| Crystal | Space group | System | measured | Theory | Remark | Result |
|---|---|---|---|---|---|---|
| MoSe2 | P-6m2, hexagonal | under an applied pressure of 1.5 GPa | MoSe2 (phase not stated): hole mass 0.67 m_e (monolayer, spin-resolved, lighter of two spin-split valence bands) | r²SCAN+D3(BJ) | - | directionally averaged hole effective mass (harmonic mean) 1.173 m_e; median ħω of optical transitions 3.915 eV |
| WMoRuIr5 | Pmm2, orthorhombic | - | - | DFT (PBEsol) | - | formation energy from the elements -0.27 eV per atom |
| Sc5RhPd4 | P4/mmm, tetragonal | - | - | DFT (PBEsol) | - | mean atomic volume 17.2 Å3/atom |
| CoGaAl2 | Cmcm, orthorhombic | -3% (010) biaxial strain | - | DFT (PBEsol) | - | density of states N(E) averaged over approximately EF ± 0.2 eV 0.327 states/eV per atom; strain-induced change in total energy 15.73 meV atom⁻¹; avg. in-plane stress (+ = tension) -6.417 GPa |
| MgLaAgGa2 | I-4m2, tetragonal | - | - | PET-MAD-S 1.6 (machine-learned potential) | without LO-TO splitting | highest-frequency Γ mode without LO–TO splitting 237 cm⁻¹ |
| ZrIn3 | I4/mmm, tetragonal | - | - | SevenNet-0 (machine-learned potential) | - | mean atomic volume 22.9 Å3/atom |
| Mn | P63/mmc | at 15 GPa | Mn (I-43m) at ambient pressure: volume 12.20 Å³/atom (diffraction) | DFT (PBEsol) | - | mean atomic volume 10.0 Å3/atom |
| ordered Ta1.5Nb0.5O5 | Cm, monoclinic | - | - | HSE06 hybrid DFT | doubtful | electron effective mass 0.45 m_e |
| Cd2GeO4 | I-42d, tetragonal | - | Cd2GeO4 (Pnma): volume 13.54 Å³/atom (diffraction) | SG4 | - | mean atomic volume 14.4 Å3/atom |
| CsPo | F-43m, cubic | - | - | r2SCAN meta-GGA | - | density of states N(E) averaged over approximately EF ± 0.2 eV 5.588 states/eV per atom; mean Fermi velocity ⟨vF⟩ 0.441 10⁵ m/s; total-energy difference E − E_Pbam 722.1 meV atom⁻¹ |
| ordered Mg0.5Cd0.5Se | I-42d, tetragonal | - | - | DFT (PBEsol) | - | C33 62.35 GPa; C44 21.85 GPa; ν_VRH 0.363; longitudinal acoustic velocity (polycrystalline average) 3.937 km/s; isotropic aggregate VS 1.825 km/s; Debye temperature (elastic) 203.6 K |
| ordered Sc2P0.5As0.5Bi | Imma, orthorhombic | ordered, space group C2/m, 46% unlike pairs | - | DFT (PBEsol) | - | mean atomic volume 22.3 Å3/atom |